Calculated properties

NbH [Cccm]; PET-OMAD-S (machine-learned potential); V/N 10.2 Å³/atom
CdZn$_{4}$S$_{4}$Se [Imm2, #44]; optPBE-vdW; V/N 22.2 Å³/atom
LaAgAs [P$\bar{6}$m2, #187]; r2SCAN; V/N 24.1 Å³/atom
Cd$_{3}$Zn$_{2}$Se$_{4}$Te [Cm, #8], at 2 GPa; r2SCAN; V/N 26.5 Å³/atom
NbWMo$_{2}$Se$_{8}$ [Pmm2, #25]; r²SCAN+D3(BJ); V/N 20.8 Å³/atom
AgHS [Aem2, #39]; PET-OMat-S+D3(BJ) (machine-learned potential); V/N 17.9 Å³/atom
CrB-type YGe, +0.8% biaxial strain in the (001) plane; rSCAN; V/N 22.9 Å³/atom
AgCuAl [Cc, #9]; r2SCAN; V/N 14.4 Å³/atom
In$_{3}$As$_{2}$ [R$\bar{3}$m, #166]; r2SCAN; V/N 24.3 Å³/atom
Ca2TaO3 [C2/m]; HSE06; V/N 12.2 Å³/atom
V$_{2}$Ni$_{2}$PtPd [Pmm2, #25]; r2SCAN; V/N 12.8 Å³/atom
Cs$_{2}$NaFeCl$_{6}$ double perovskite [Fm$\bar{3}$m, #225]; PBEsol; V/N 27.0 Å³/atom; vs experiment: volume = 27.64 Å³/atom (300 K, diffraction)
GeSiO$_{4}$ [P222$_{1}$, #17]; MS1; V/N 15.5 Å³/atom
ScInSb2Se2Te4 [Pm]; BEEF-vdW; V/N 32.1 Å³/atom
YRh$_{4}$CuGa$_{2}$ [P4/mmm, #123]; PET-OMAD-S (machine-learned potential); V/N 14.4 Å³/atom
MgIn$_{2}$Sc$_{3}$Cu$_{6}$ [Immm, #71]; HSE12s; V/N 16.6 Å³/atom
In$_{2}$Al$_{4}$AsPSb$_{4}$ [Cm, #8]; r2SCAN; V/N 28.5 Å³/atom
V$_{3}$Ru [Pm$\bar{3}$n, #223]; LDA; V/N 12.8 Å³/atom
Pt$_{2}$Pd$_{2}$In [Immm, #71]; HSE06; V/N 15.9 Å³/atom
AlGa$_{2}$B$_{2}$P$_{5}$ [Imm2, #44]; LDA; V/N 16.0 Å³/atom
CuHg$_{2}$AlS$_{4}$ [I$\bar{4}$, #82]; B3PW91; V/N 22.1 Å³/atom
MgLaCuZn [F-43m]; r2SCAN; V/N 21.1 Å³/atom
Sr$_{2}$In [I4/mmm, #139]; rev-vdW-DF2; V/N 39.4 Å³/atom
Cs$_{2}$CdH$_{4}$ [I4/mmm, #139]; WC; V/N 19.3 Å³/atom